Computed values

## In2Ga2SSe3 [No. 8], nanosheet, 2 layers
HSE06@PBE results
calculated smallest direct gap: 1.930 eV

## sudovikovite (platinum(IV) selenide), nanosheet, 1 layer
optB88-vdW results
calculated smallest direct gap: 1.516 eV

## (1 0 0) GaAl2NAs2 surface [No. 44], 7.6 Å film
DFT (LDA) results
calculated smallest direct gap: 1.287 eV

## B2CSe [No. 160], nanosheet, 2 layers
DFT (LDA) results
calculated smallest direct gap: 3.128 eV

## yttrium(III) phosphate (YPO4), slab model of the (100) surface, about 10 Å thick, with S for the outermost O
PBE0@PBE results
calculated smallest direct gap: 4.804 eV

## W2MoS6 [No. 8], nanosheet, 3 layers
GLLB-SC results
calculated smallest direct gap: 2.049 eV

## (0 1 0) Pb4SnSe5 surface [No. 166], 4.3 Å film
hybrid DFT (HSE06) results
calculated smallest direct gap: 1.954 eV

## Zn2PBr [R3m], sheet, 4 layers
HSEsol results
calculated smallest direct gap: 0.421 eV

## (1 0 0) Rb2SnO2 surface [No. 19], 8.8 Å film
HSE06+D3(BJ) results
calculated smallest direct gap: 2.341 eV

## 1T-hafnium(IV) sulfide
DFT (PBEsol) results
calculated smallest direct gap: 1.697 eV

## (1 1 0) RbKCl2 surface [No. 123], 9.4 Å film
DFT (PBE) results
calculated smallest direct gap: 5.087 eV

## Cd2SeTe [No. 156]
GLLB-SC results
calculated smallest direct gap: 0.837 eV

## (11-20) Cd2HgZn2S5 surface [No. 160], 6.0 Å film
r2SCAN+rVV10 results
calculated smallest direct gap: 2.213 eV

## (0 1 0) Ga3AlAs4 surface [No. 8], 8.1 Å film
SCAN results
calculated smallest direct gap: 1.795 eV
lab value: Ga0.75Al0.25As (alloy, F-43m): band gap = 1.81 eV (film, 300 K, direct, reflectivity)

## HgMg3S2Se2 [No. 156]
HSE06@PBE results
calculated smallest direct gap: 2.099 eV

## (11-20) CdZnTe2 surface [No. 156], 8.8 Å film
DFT (LDA) results
calculated smallest direct gap: 1.916 eV

## matlockite (PbFCl) [P4/nmm]
RPBE results
calculated smallest direct gap: 3.499 eV
lab value: optical gap = 4.59 eV (single crystal, transmission edge)

## aluminium nitride (AlN), slab model of the (001) surface, about 8 Å thick, with Ga for the outermost Al
PW91 results
calculated smallest direct gap: 2.762 eV

## 3C-carborundum [No. 216]
DFT (r2SCAN) results
calculated smallest direct gap: 5.039 eV
lab value: smallest direct gap = 6.0 eV (3C, 298 K)

## arsenic mononitride (AsN) [No. 36], nanosheet, 1 layer
HSE06@PBE results
calculated smallest direct gap: 2.792 eV

## dilithium metasilicate (Li2SiO3) [No. 36]
PBE+D3(BJ) results
calculated smallest direct gap: 5.697 eV

## 4H-stannic sulfide, nanosheet, 5 layers
HSE06@PBE results
calculated smallest direct gap: 2.288 eV
lab value: bulk SnS2 (P-3m1): smallest direct gap = 2.88 eV (optical measurement)

## Ga2TeSe [No. 160], nanosheet, 1 layer
HSE06@PBE results
calculated smallest direct gap: 1.892 eV
lab value: GaTe0.5Se0.5 (alloy, monoclinic, C2/m): band gap = 1.8 eV (nanostructure, photoluminescence)

## Al2SeS [No. 160]
HSE03 results
calculated smallest direct gap: 3.059 eV

## guanajuatite (dibismuth triselenide), (0 0 1) slab, 22.9 Å film
PBE+D4 results
calculated smallest direct gap: 1.008 eV
lab value: bulk Bi2Se3 (tetradymite, R-3m): band gap = 0.27 eV (298 K)

## 2H-WSSe, nanosheet, 1 layer
HSE06@PBE results
calculated smallest direct gap: 2.226 eV
lab value: WSSe (alloy, P63/mmc): optical gap = 1.77 eV (1 layer, micro-photoluminescence peak)

## (0 1 0) CdZn2SSe2 surface [No. 8], 8.1 Å film
HSE06+D3(BJ) results
calculated smallest direct gap: 2.789 eV

## (1 1 0) zincblende zinc monoxide surface, 9.7 Å film
PBEsol+D3 results
calculated smallest direct gap: 1.367 eV
lab value: bulk ZnO (zinc blende, F-43m): band gap = 3.27 eV

## (11-20) CdAl2HfO6 surface [No. 164], 3.4 Å film
HSE06@PBE results
calculated smallest direct gap: 4.462 eV

## (1 0 0) Hg4ZnTe5 surface [No. 119], 4.6 Å film
DFT (PBE) results
calculated smallest direct gap: 1.305 eV

## (11-20) BAlAsBi surface [No. 160], 3.9 Å film
HSE06@PBE results
calculated smallest direct gap: 1.902 eV

## InGaS2 [No. 160], nanosheet, 2 layers
PBE0@PBE results
calculated smallest direct gap: 2.915 eV